First-principles data

olivine-type magnesium thioaluminate by PBEsol → lattice parameter a 12.48 angstrom, b-axis length 7.194 angstrom, unit-cell parameter c 5.909 angstrom; vs measured: a = 12.511, b = 7.22, c = 5.921 Å (diffraction, on the paper's own axes)
Pb4SnSe5 [C2/m], neutral Sn-on-Se antisite (site 2 of 3), 30-atom cell by PBEsol → mean outward displacement of first-shell atoms from the defect site 0.013 angstrom, greatest distance moved by any host atom 0.051 angstrom
Ga2S2Se [Imm2], (100) surface, 7.5 Å film by HSE06@PBE → theoretical energy band gap 3.2 eV
ZnSnO3 [C2/m] by SevenNet-l3i5 (machine-learned potential) → bulk modulus 72 GPa
TiGeSb [P4/nmm], (100) surface, 9.2 Å film by SevenNet-0 (machine-learned potential) → surface energy per unit area 1.0 J/m²
tetragonal SSeTe2Zn4 [P-42m] by PBEsol → enthalpy of formation -0.5 eV per atom
trigonal B2NP(11-20) surface [P3m1], 5.8 Å thick film by HSE06@PBE → IP 5.6 eV
monoclinic GeMg2N4Si [P21], C_N center (site 4 of 4), 1 in every 16 substituted by MACE-MPA-0 (machine-learned potential) → substitution energy E_sub 3.0 eV
monoclinic lead sulfite (PbSO3) [P21/m], (010) facet, 8.0 Å thick film by HSE06@PBE → theoretical direct band gap 3.697 eV
rhombohedral germanium selenide [R3m] by PET-OMAD-S (machine-learned potential) → G_VRH 26.05 GPa, modulus of elasticity (Hill average) 64.27 GPa, elastic stiffness coefficient c11 98.02 GPa, elastic stiffness coefficient c12 27.14 GPa, elastic stiffness coefficient c13 29.68 GPa, elastic stiffness coefficient c33 36.61 GPa
monoclinic AsNNb2 [Pc] by PET-MAD-S 1.6 (machine-learned potential) → enthalpy of formation -0.6 eV per atom
InGa2As2Bi [P3m1] by PBE (remark: doubtful) → average DOS within approximately ±0.4 eV of the Fermi level 0.177 states/eV per atom